Calculated properties

compound	symmetry	system	functional	result	experiment
Mn7SF12	P1	-	r2SCAN+U+rVV10	shear modulus 18 GPa; Young's modulus 47 GPa	-
HfZr2C	P-31m	-	DFT-r2SCAN	density 8.38 g/cm³; energy above competing phases 35 meV/atom; cohesive energy 6.88 eV/atom; states at Fermi level 0.54 per eV per atom	-
Sc3Se4	I4_132	-	r2SCAN+rVV10	magnetic moment 0.0 μB/atom	-
Ba2PdHfO6	Fm-3m	-	DFT-HSE06	theoretical band gap 2.9 eV	-
Ti3CTe	P4/nmm	-	r2SCAN+rVV10	density 6.15 g/cm³; energy above competing phases 299 meV/atom; cohesive energy 5.51 eV/atom; states at Fermi level 0.63 per eV per atom	-
Mn4OF6	P4_2/nmc	-	DFT-HSE06	theoretical least direct gap 4.00 eV; density 4.36 g/cm³; energy above competing phases 26 meV/atom	-
Y2(CN2)3	C2/m	-	DFT-r2SCAN	bulk modulus 109 GPa	-
Sr2CdO3	P-3m1	(01-13) surface	r2SCAN+rVV10	surface energy 1.0 J/m2	-
LiOsO4	I-4m2	-	DFT-r2SCAN	density 2.89 g/cm³; energy above competing phases 79 meV/atom; cohesive energy 4.81 eV/atom	-
SmFe10Al2	Immm	-	DFT-r2SCAN	bulk modulus 120 GPa	-
InSnSiN3	Pca2_1	-	r2SCAN+rVV10	magnetic moment 0.0 μB/atom	-
Ca4NiO5	P-3m1	-	r2SCAN+U	density 3.90 g/cm³; energy above competing phases 55 meV/atom	-
K4Mo2O7(O2)	Cm	-	GW (G0W0@r2SCAN)	theoretical band gap 6.5 eV	-
Co2GaGe	Fm-3m	-	DFT-r2SCAN	largest atomic moment 0.83 μB; magnetisation 0.36 T; size of the spin polarisation at Fermi level 27 %; lead of parallel spins over the best other order 50 meV per magnetic atom	-
PmTaBr8	P-1	-	r2SCAN+rVV10	density 4.99 g/cm³; energy above competing phases 26 meV/atom	-
gillespite I (BaFeSi4O10)	-	-	r2SCAN+U	volume 14 Å³/atom	volume 14.19 Å³/atom (diffraction)